DFT results

crystal, space group, system, theory, remark, result, measured
C₁₀H₁₆N₂O₃S₄, "C2/c, No. 15", -, r²SCAN+D3(BJ), -, volume per atom 10.2 Å³ per atom, "volume = 11.05 Å³/atom (300 K, diffraction)"
Ti3Sn, Pmmn, +1% uniaxial strain along [001], r²SCAN, -, unit-cell edge length a 4.745 Å; length of lattice vector b 5.696 Å; cell length c 5.318 Å; mass density 6.061 g cm⁻³; average nearest-neighbor distance 2.835 Å; shortest Sn nearest-neighbour distance 2.849 Å, unstrained Ti3Sn (P63/mmc): density = 6 g/cm³
NiGaSe2, Amm2, -, MACE-MPA-0 (machine-learned potential), -, bulk modulus B 63 GPa, -
Co₂ReGe, "Fm3̄m, No. 225", -, SCAN, -, density of electronic states g(E) within roughly 0.2 eV on either side of the Fermi level 0.436 states/eV per atom; average Fermi velocity 4.359 10⁵ m/s; spin polarization P close to the Fermi level 50.02 %; maximum local spin moment 1.708 μB, -
La₂NBi, "P4/nmm, No. 129", -, MS0, -, density of electronic states g(E) within roughly 0.2 eV on either side of the Fermi level 0.093 states/eV per atom, -
KHBr₂, "I4/mcm, No. 140", applied [001]–[100] shear of +4.5%, rSCAN, -, computed minimum vertical band gap 5.182 eV, -
LiPdSr₂, "P4/mmm, No. 123", -, PET-MAD-S 1.6 (machine-learned potential), -, bulk modulus B 23 GPa, -
Mo₄Se₃Te₅, "Cm, No. 8", -, rev-vdW-DF2, -, hole effective mass mh* harmonically averaged over directions 1.815 m0, -
pyrite PtN₂, -, (001)-plane biaxial strain: -0.8%, HISS, -, computed Eg 3.45 eV, -
PdMo, "Pm3̄m, No. 221", -, r²SCAN, -, computed Eg 0.00 eV, -
Al₄Co₄NbTaTi₂, "Cm, No. 8", (001)-plane biaxial strain: +1.5%, GGA-PBEsol, -, volume per atom 13.8 Å³ per atom, -
Ni₂PtCoSi₄, "Pm, No. 6", "[100] axis strained by +2%, remaining dimensions unchanged", r²SCAN, doubtful, strain energy Es 4.845 meV atom⁻¹, -